| compound | symmetry | system | theory | remark | result | experimental value |
|---|---|---|---|---|---|---|
| tetragonal AlRu<sub>5</sub>W<sub>4</sub> | #123 | - | BEEF-vdW | - | volume 14.8 Å³/atom | - |
| rhombohedral CsSe<sub>2</sub>Sm | #166 | - | HISS | - | calculated band gap 0.00 eV | - |
| monoclinic AsHgIn | #12 | - | PBEsol | - | mean distance from the As site to its 8 nearest neighbours 3.035 Å | - |
| orthorhombic AgMo | #51 | - | r²SCAN | - | volume 16.3 Å³/atom | - |
| hexagonal AgSnU | #194 | - | PBEsol | - | energy of formation 0.01 eV/atom | - |
| NiBeZn2S4 | I-42m | - | PBEsol | - | reflectance at 589 nm 25.08 %; refractive index at 589 nm 2.735; extinction coefficient at 589 nm 0.807; refractive index at 193 nm 2.655; extinction coefficient at 193 nm 1.946 | - |
| monoclinic Ag<sub>3</sub>Ta<sub>5</sub> | #12 | - | WC | - | density of states within about 0.2 eV of the Fermi level 0.844 states/eV per atom | - |
| tetragonal Pd<sub>7</sub>Ta | #139 | - | LDA | - | density of states within about 0.2 eV of the Fermi level 0.452 states/eV per atom | - |
| V2Cr2C3 | C2/m | - | optB88-vdW | - | density of states within about 0.2 eV of the Fermi level 0.672 states/eV per atom | - |
| USiO4 | I41/amd | - | EV93 | doubtful | density of states within about 0.4 eV of the Fermi level 0.628 states/eV per atom; spin polarisation near the Fermi level 99.36 % | - |
| monoclinic Hf<sub>2</sub>Se<sub>3</sub> | #12 | on the lattice of Hf2S3 | PBEsol | - | elastic Debye temperature 312.1 K | - |
| rocksalt vanadium mononitride | #225 | at 4 GPa | MACE-MPA-0 (machine-learned potential) | - | volume 8.3 Å³/atom | VN (Fm-3m) at ambient pressure: volume 8.79 Å³/atom (diffraction) |